Calculated properties

formula & space group & case & method & remark & result & observed \\
\hline
Mg2TaN3 & Cmc21, No. 36 & - & Boltzmann equation in r2SCAN & - & relative coherence contribution to the lattice thermal conductivity at room temperature (BTE, r2SCAN) 0.44 %; r2SCAN Boltzmann-transport lattice thermal conductivity anisotropy (highest/lowest direction) at room temperature 1.20; minimum over directions of the lattice thermal conductivity κl at room temperature from r2SCAN Boltzmann transport 31.40 W/m-K; mean relative spectral width of the phonon modes at room temperature from Boltzmann transport theory at the r²SCAN level 0.59 %; average κL at room temperature (BTE, r2SCAN) 33.73 W/m-K; mean phonon thermal conductivity κph at room temperature and 20 nm grain size calculated with the r2SCAN functional 7 W/m-K & - \\
Al2CS & I-42d, No. 122 & - & strained cells' levels (r2SCAN, without spin-orbit coupling) & - & valence-band deformation potential 2.4 eV & - \\
Sb3Te2S2 & C2/m, No. 12 & (20-1) surface plane & r2SCAN+rVV10 & perhaps lowered by a distortion & surface formation energy 0.19 J/m^2 & - \\
V6MnSi & Pm-3, No. 200 & - & r2SCAN & - & density ρ 6.29 g/cm^3; energy above the lowest-energy combination of other phases 30 meV per atom; cohesive energy Ec 4.78 eV per atom; total DOS at the Fermi energy 0.68 per eV per atom & - \\
zinc-blende boron nitride & - & - & r2SCAN & - & density ρ 3.50 g/cm^3; energy above the lowest-energy combination of other phases 72 meV per atom & density = 3.48 g/cm³ (cubic, zincblende, theoretical density) \\
Ba3Cd2Bi2Sb2 & C2/m & (401) surface & r2SCAN+rVV10 & - & E_vac − EF 3.79 eV & - \\
scheelite-type lithium gadolinium molybdate & I-4, No. 82 & - & r2SCAN+U & - & heat of formation -2.49 eV per atom & - \\
Hg2SiO4 & Pnma, No. 62 & gap: HSE06, wavelength: 589, thickness: 500 & r2SCAN with independent particles and HSE06's gap, where absorption reaches 1 per μm & 0.66 eV above the gap & absorption onset (α = 1 μm⁻¹) 2.57 eV & - \\
filled β-Mn-type Mo3Ni2N & - & - & r2SCAN, from the optical spectrum & - & ωp,intra 1.51 eV & - \\
SrAl12O19 (strontium hexaaluminate) & P63mc, No. 186 & - & HSE06 & - & calculated band gap 6.54 eV & SrAl12O19 (magnetoplumbite, P63/mmc): band gap = 7.6 eV (approximate) \\
ScZrN2 & R-3m, No. 166 & spin-orbit: if heavy & r2SCAN & - & lowest principal value of ρe-ph at room temperature from r2SCAN with any correction for spin-orbit interaction 13.16 μΩ·cm; ρ_max/ρ_min over directions (r2SCAN, SOC-corrected where applicable) 1.07; phonon contribution to the electrical resistivity at 77 K (Ziman formula) 0.74 μΩ·cm; phonon-limited TCR at room temperature (r2SCAN, including any SOC correction) 0.475 % per K; electron transport relaxation time τtr at room temperature (Drude model, r2SCAN, incl. any SOC correction) 8.5 fs; unscreened plasma frequency (r2SCAN, spin-orbit corrected where applicable) 6.55 eV & - \\
LiSi2N3 & Cmc21 & - & HSE06 & - & calculated band gap 6.51 eV & optical gap = 6.4 eV (the energy of exciton creation, at an unstated temperature, by diffuse reflectance) \\
Ba2CuO2Cl & R-3m, No. 166 & - & a photodiode's simulation (drift-diffusion, with HSE06's gap and AMSET on r2SCAN's bands) & - & photodiode 3 dB bandwidth 0.34 GHz; η × f_3dB 0.34 GHz; saturation current density J_sat 22.6 A/cm²; QE (λ = 248 nm) 100 % & - \\
thortveitite-type indium disilicate & - & temperature: 300, grain: 20, mass of: In, mass: 45.0 & Boltzmann equation in the hybrid HSE06, with In's mass set to 45 & - & HSE06 mean phonon thermal conductivity κph from the Boltzmann transport equation for 20 nm grains at room temperature with the mass of one atomic species altered 4.44 W/m-K & - \\
AcAu3 & P63/mmc, No. 194 & - & r2SCAN & - & bulk modulus 82 GPa & - \\
beta-Ag2Te & P21/c & - & Meep, on r2SCAN+rVV10 & - & wire-grid polarization extinction ratio (PER) at 365 nm 35.1 dB; TM transmittance of the wire grid at 365 nm 64 % & - \\